- TiFeO3 (#63): PET-OMat-S (machine-learned potential) cell volume per atom 10.2 Å³/atom; vs experimental value: TiFeO3 (R-3): volume 10.53 Å³/atom (diffraction)
- ordered CoAl0.5Ga0.5 (#225): GGA-PBEsol cell volume per atom 11.3 Å³/atom
- Pt2Ge (#62): GGA-PBE cell volume per atom 15.9 Å³/atom
- Be (P42/mnm): GGA-PBE cell volume per atom 7.9 Å³/atom; vs experimental value: Be (P63/mmc): volume 8.11 Å³/atom (diffraction)
- cubic CaTiO3, at 16 GPa: GGA-PBEsol cell volume per atom 10.6 Å³/atom; vs experimental value: CaTiO3 (Pnma) at ambient pressure: volume 11.18 Å³/atom (298 K, diffraction)
- Cr7MnO12 (R-3): PBE+U cell volume per atom 10.1 Å³/atom
- CdSSe4 (#31), +0.8% uniaxial strain along [100]: PBE+D3(BJ) cell volume per atom 31.1 Å³/atom
- YNbO4 (#115), at 6 GPa: GGA-PBEsol cell volume per atom 10.9 Å³/atom; vs experimental value: YNbO4 (C2/c) at ambient pressure: volume 12.22 Å³/atom (diffraction)
- BeO (#136), -1% biaxial strain in the (001) plane: GGA-PBEsol cell volume per atom 7.1 Å³/atom; vs experimental value: unstrained BeO (P42/mnm): volume 6.97 Å³/atom (diffraction)
- CdHgSTe (#156), +1.6% biaxial strain in the (0001) plane: PET-OMat-S+D3(BJ) (machine-learned potential) cell volume per atom 30.7 Å³/atom
- YCl3 (#176), at 3 GPa: MACE-MPA-0 (machine-learned potential) cell volume per atom 23.0 Å³/atom; vs experimental value: YCl3 (C2/m) at ambient pressure: volume 31.05 Å³/atom (diffraction)
- ThFe2 (#227): r²SCAN (remark: doubtful) cell volume per atom 17.4 Å³/atom; vs experimental value: ThFe2 (I4/mmm): volume 26.69 Å³/atom (diffraction)
- LiCoMoO4 (#91): PBE+U cell volume per atom 11.2 Å³/atom
- Cs2AuAlI6 (P4/mmm): r²SCAN cell volume per atom 39.8 Å³/atom
- ScB2N3 (#8): vdW-DF-cx cell volume per atom 8.5 Å³/atom
- LaNi2As2 (P4/nmm), -3.6% biaxial strain in the (001) plane: PET-OMat-S (machine-learned potential) cell volume per atom 16.7 Å³/atom